Calculated properties

| crystal | space group | case | experiment | theory | remark | result |
|---|---|---|---|---|---|---|
| In2Al3P2As3 | R3m | - | - | GGA-PBE | - | ΔE_f -0.38 eV per atom |
| In2SSe | P63mc | two-dimensional crystal, 3 layers | - | optB88-vdW | doubtful | EA 5.41 eV |
| InGaN2 | I-42d | (110) surface, 6.8 Å film | In0.5Ga0.5N (alloy, wurtzite, P63mc): band gap = 1.75 eV (film, 295 K, optical absorption) | HSE06@PBE | - | theoretical lowest direct band-gap energy E_dir 1.792 eV |
| (0001) titanium(III) oxyfluoride surface | R-3m | 5.8 Å film | - | MACE-MPA-0 (machine-learned potential) | - | γ_surf -0.24 J m-2 |
| Fe3Ni2 | C2/m | - | - | MACE-MPA-0 (machine-learned potential) | - | atomic volume 11.6 A^3/atom |
| Al11Mn4 | P-1 | Ge-on-Al substitution (site 3 of 6), 1 in 22 | - | GGA-PBEsol | - | a-axis length 4.990 angstrom; b lattice parameter 5.001 angstrom; unit-cell parameter c 8.696 angstrom; avg. dopant–NN distance (12 neighbors) 2.696 angstrom; atomic volume change ΔΩ/Ω_0 -0.116 % |
| (010) AlAs3GaIn surface | Cm | 6.2 Å film | - | GGA-PBEsol | - | EA 4.83 eV |
| (10-10) wurtzite cadmium(II) telluride surface | P63mc | 15.9 Å film | CdTe (F-43m): electron affinity = 4.28 eV (p-type) | HSE06@PBE | - | EA 3.80 eV |
| CaSrTe2 | P4/mmm | - | - | PBEsol+D3(BJ) | - | theoretical lowest direct band-gap energy E_dir 1.619 eV |
| GaInO3 | R3c | - | - | GGA-PBEsol | - | maximum phonon frequency at Γ (simulation cell) 632.3 cm⁻¹; energy of mixing ΔE_mix (reference states: Ga2O3 and In2O3, both in space group R-3c) 21.30 meV/atom |
| (110) tetragonal molybdenum monoboride surface | - | 4.4 Å film | - | GGA-PBEsol | - | workfunction 4.82 eV |
| (100) HfNbO4 surface | I-4m2 | 7.9 Å film | - | GGA-PBEsol | - | density of electronic states g(E) within roughly 0.2 eV on either side of the Fermi level 0.400 states/eV per atom |
| As2BaGa2 | P21/c | - | - | GGA-PBE | - | minimum atomic pair distance r_min 2.543 angstrom |
| Ga3SeTe2 | - | Sb-on-Te substitution (site 4 of 4) in a sheet, 8.33% Sb | - | GGA-PBEsol | - | thickness excluding van der Waals radii 5.532 angstrom; avg. dopant–NN distance (3 neighbors) 2.643 angstrom; ΔA_atom/A_atom -1.096 % |
| Ga4AlAs5 | I-4 | neutral Al vacancy, 40-atom cell, from the pure elements | - | SevenNet-0 (machine-learned potential) | - | formation energy 2.27 eV |
| Al5GaN6 | P31m | Cd substituting for Al (site 2 of 2), 6.67% Cd | - | RPBE | - | largest local magnetic moment (spin contribution) 0.199 Bohr magnetons |